Simulation summary

With GGA-PBEsol, we obtain for trigonal tantalum hafnium vanadium carbide (TaHf$_{4}$VC$_{3}$) (P3m1) a net moment of 0.02 μB/atom. With PET-OMat-S (machine-learned potential), we obtain for rhombohedral ordered AlP$_{0.6}$As$_{0.4}$ (R3m) a shear modulus (Hill average) of 43.60 GPa, a Young's modulus (Hill average) of 109.7 GPa, an elastic constant C11 of 141.5 GPa, an elastic constant C12 of 46.48 GPa, an elastic constant C13 of 37.82 GPa and an elastic constant C33 of 151.1 GPa. With GGA-PBEsol, we obtain for monoclinic Zr$_{2}$Mo$_{2}$CN (P2/m) a calculated band gap of 0.00 eV. Calculations on BaMg2O3 (Immm) (-1.5% biaxial strain in the (010) plane) with r²SCAN yield a calculated smallest direct gap of 4.113 eV. Calculations on Sr2RuInO6 (Fm-3m) with GGA-PBEsol (remark: not the ground state) yield a bulk modulus of 160 GPa. Calculations on monoclinic WMo$_{2}$S$_{4}$Te$_{2}$ (Cm) (uniaxial strain ε = +2% along [010]) with rVV10 yield a lowest optical phonon at the zone centre (negative if imaginary) of 84.17 cm⁻¹. Calculations on hexagonal LaTeF (P-6m2) with GGA-PBEsol yield a hole mass (harmonic mean over directions) of 0.317 m_e, a shear modulus (Hill average) of 40.68 GPa, a Young's modulus (Hill average) of 103.7 GPa, an elastic constant C11 of 138.6 GPa and an elastic constant C12 of 67.38 GPa. With GGA-PBEsol, we obtain for trigonal Sr$_{2}$SF$_{2}$ (P-3m1) a bulk modulus of 62 GPa. Measurements on unstrained KYS2 (R-3m) find a volume of 25.54 Å³/atom (293 K, diffraction). Calculations on KYS2 (R-3m) (+1% biaxial strain in the (11-20) plane) with WC yield a volume of 25.5 Å³/atom. With r2SCAN+D3(BJ), we obtain for orthorhombic potassium sodium copper arsenide (KNaCuAs) (Ama2) a volume of 23.7 Å³/atom. Calculations on Sc4PAsBi2 (P2/m) (+1.8% shear strain between [010] and [001]) with GGA-PBEsol yield a lowest optical phonon at the zone centre (negative if imaginary) of 64.62 cm⁻¹. Calculations on TaCu5Al4 (P4/mmm) (on the lattice of TaRu5Al4) with HSE yield a calculated band gap of 0.00 eV. Calculations on monoclinic palladium platinum silver sulfide (PdPtAgS$_{3}$) (C2/m) with HSE yield a density of 7.379 g/cm³, a mean distance to the nearest neighbour of 2.403 Å, a lattice constant a of 12.15 Å, a lattice constant b of 7.020 Å, a lattice constant c of 5.336 Å and a β of the conventional cell of 91.92 °. Calculations on tetragonal Na$_{2}$SbO$_{3}$F (I4mm) with SevenNet-0 (machine-learned potential) yield an energy of formation of -1.82 eV/atom. With r2SCAN+D3(BJ), we obtain for orthorhombic ordered In$_{0.8}$Al$_{0.2}$Sb (Imm2) a hole mass (harmonic mean over directions) of 0.081 m_e. With r²SCAN, we obtain for Cu2CdSnSe3Te (Cm) (-0.5% biaxial strain in the (010) plane) a longest distance from Sn to its first shell of neighbours of 2.760 Å and a strain normal to the (010) plane of 0.437 %. With rSCAN, we obtain for CaHf2Ir2 (I4/mmm) a density of states within about 0.2 eV of the Fermi level of 0.634 states/eV per atom. As measured, unstrained GeO2 (rutile-type, P42/mnm) has a highest zone-centre phonon of 873 cm⁻¹ (300 K, micro-Raman spectroscopy). With GGA-PBEsol, we obtain for beta-cristobalite-type GeO$_{2}$ (I-42d) (+1% biaxial strain parallel to (001)) (remark: without LO-TO splitting) a top optical phonon of 909 cm-1. Calculations on Cr3Si-type Mo$_{3}$Al with HISS yield a density of states within about 0.2 eV of the Fermi level of 0.354 states/eV per atom. With r²SCAN, we obtain for tetragonal ordered Hf$_{0.2}$Zr$_{0.8}$ (I4/m) a resistivity from phonons at 300 K (in the basal plane) of 47.33 μΩ cm, a resistivity from phonons at 300 K (along c) of 48.23 μΩ cm, an electron-phonon coupling constant λ of 1.193 and an electrons' mean free path at 300 K of 1.772 nm. With SevenNet-l3i5 (machine-learned potential), we obtain for RhPt2Al4 (R-3m) an elastic constant C44 of 34.60 GPa, a Poisson's ratio (Hill average) of 0.389, a longitudinal speed of sound in a polycrystal of 4.833 km/s, a transverse speed of sound in a polycrystal of 2.057 km/s and an elastic Debye temperature of 277.6 K. Calculations on tetragonal ordered CuIn$_{0.5}$Ga$_{0.5}$ (P4/mmm) with r2SCAN+SOC (remark: doubtful) yield a mean Fermi velocity of 8.726 10⁵ m/s. Calculations on trigonal hafnium niobium ruthenium nitride (HfNb$_{2}$Ru$_{3}$N$_{6}$) (P312) with r2SCAN-L yield an energy of formation of -0.52 eV/atom. Calculations on Ti4WIn3 (P4/mmm) with rMS-RPBEl (remark: doubtful: it includes the strain energy of another functional's geometry) yield an energy of formation of -0.18 eV/atom.